First-principles data

| Compound | Symmetry | System | Method | Remark | Result | measured |
|---|---|---|---|---|---|---|
| Nb2VN3 | Immm | - | revPBE | doubtful: it includes the strain energy of another functional's geometry | E_form -1.00 eV per atom | - |
| lithium oxide | Fm-3m | - | PET-MAD-S 1.6 (machine-learned potential) | - | volume per atom 8.0 Å³/atom | volume = 8.18 Å³/atom (diffraction) |
| PdCoSi4 | R-3m | - | MACE-MPA-0 (machine-learned potential) | - | E_form -0.34 eV per atom | - |
| YbReMnSb2 | P3m1 | at a pressure of 4 GPa | CHGNet 0.3.0 (machine-learned potential) | doubtful: it relaxed to a cell whose proportions differ from the given one's by over 8% | volume per atom 21.5 Å³/atom | - |
| NaLaZr2O6 | P4/mmm | - | SevenNet-l3i5 (machine-learned potential) | - | Voigt–Reuss–Hill shear modulus 68.25 GPa; E_Hill 178.9 GPa; elastic stiffness c11 288.8 GPa; elastic stiffness c12 65.97 GPa; elastic stiffness c13 100.6 GPa; elastic stiffness c33 309.9 GPa | - |
| Fe3PtNi4 | R-3m | - | EAM (force field) | - | K0 172 GPa | - |
| Bi3SbTe6 | R3m | ε_biax = -1.6% in the (0001) plane | PBE+D3 | doubtful: the gap is so narrow that the bands may be inverted | effective mass of electrons 0.09 m_e | - |
| TlSbPF | R3m | ε_[1-100] = +1.5%, uniaxial | DFT-LDA | - | calculated bandgap energy 0.00 eV | - |
| MgSn3O4 | P4mm | - | r2SCAN+rVV10 | doubtful: the cell is unstable against strain in DFT | elastic stiffness c11 118.0 GPa; elastic stiffness c12 87.90 GPa; elastic stiffness c13 11.98 GPa; elastic stiffness c33 25.31 GPa; elastic stiffness c44 -15.20 GPa | - |
| HfWO4 | P21 | +4.5% shear, axes [100] and [010] | PET-OMat-S (machine-learned potential) | - | total energy per atom referenced to zero strain 9.908 meV/atom; τ 6.074 GPa | - |
| ordered Ga0.75Al0.25As | Cm | under biaxial strain of +1% in the (001) plane, other dimensions fixed | MACE-MPA-0 (machine-learned potential) | - | total energy per atom referenced to zero strain 2.274 meV/atom; average in-plane normal stress (+ tensile, − compressive) 1.500 GPa | - |
| RbTl2Bi | Fm-3m | in the KTl2Bi lattice | GGA-PBE | - | near-Fermi-level density of states (DOS, window half-width ≈ 0.2 eV) 0.206 states/eV per atom; average electron speed at the Fermi level 6.207 10⁵ m/s | - |
| beta-Si3N4 | P63/m | -1% uniaxial strain along [1-100] | GGA-PBE | - | effective mass of electrons 0.50 m_e | Si3N4 (amorphous): electron mass = 0.5 m_e (film, approximate value) |
| MoSTe | F-43m | - | GGA-PBEsol | - | volume per atom 21.7 Å³/atom | - |
| Sr2MnS4 | I4/mmm | under biaxial strain of +3.6% in the (001) plane, other dimensions fixed | GGA-PBEsol | - | magnetization M 0.47 μ_B/atom | - |
| selenium | Pmma | ε_biax = +2.4% in the (100) plane | DFT-LDA | - | near-Fermi-level density of states (DOS, window half-width ≈ 0.2 eV) 0.488 states/eV per atom; total energy per atom referenced to zero strain 8.027 meV/atom; average in-plane normal stress (+ tensile, − compressive) 2.385 GPa | - |
| Hf6WGa2 | P-62m | - | GGA-PBEsol | - | E_form -0.21 eV per atom | - |
| YIn2GaO6 | R3 | - | GGA-PBE | - | Voigt–Reuss–Hill shear modulus 57.87 GPa; E_Hill 153.5 GPa; elastic stiffness c11 259.1 GPa; elastic stiffness c12 137.8 GPa; elastic stiffness c13 90.35 GPa | - |
| ScTaS2Te2 | P3m1 | - | PBE+D3(BJ) | - | E_form -0.95 eV per atom | - |
| In2GaP3 | P3m1 | - | GFN1-xTB (tight binding) | - | volume per atom 24.9 Å³/atom | - |
| ScTaCl8 | P2 | - | GGA-PBE | - | effective mass of electrons 2.74 m_e | - |
| Ga2AlP3 | P3m1 | - | MACE-MPA-0+D3(BJ) (machine-learned potential) | - | volume per atom 20.2 Å³/atom | - |
| hcp copper | - | - | GGA-PBEsol | - | near-Fermi-level density of states (DOS, window half-width ≈ 0.2 eV) 0.321 states/eV per atom; average electron speed at the Fermi level 10.02 10⁵ m/s; Voigt–Reuss–Hill shear modulus 57.60 GPa; E_Hill 154.7 GPa; elastic stiffness c11 247.1 GPa; elastic stiffness c12 141.8 GPa | Cu (Fm-3m): shear modulus = 48.3 GPa (293 K, isotropic aggregate); Cu (fcc, Fm-3m): Young's modulus = 125 GPa |
| CoV2RuO6 | R3 | ε_biax = -1% in the (0001) plane | DFT-LDA | - | magnetization M 0.30 μ_B/atom | - |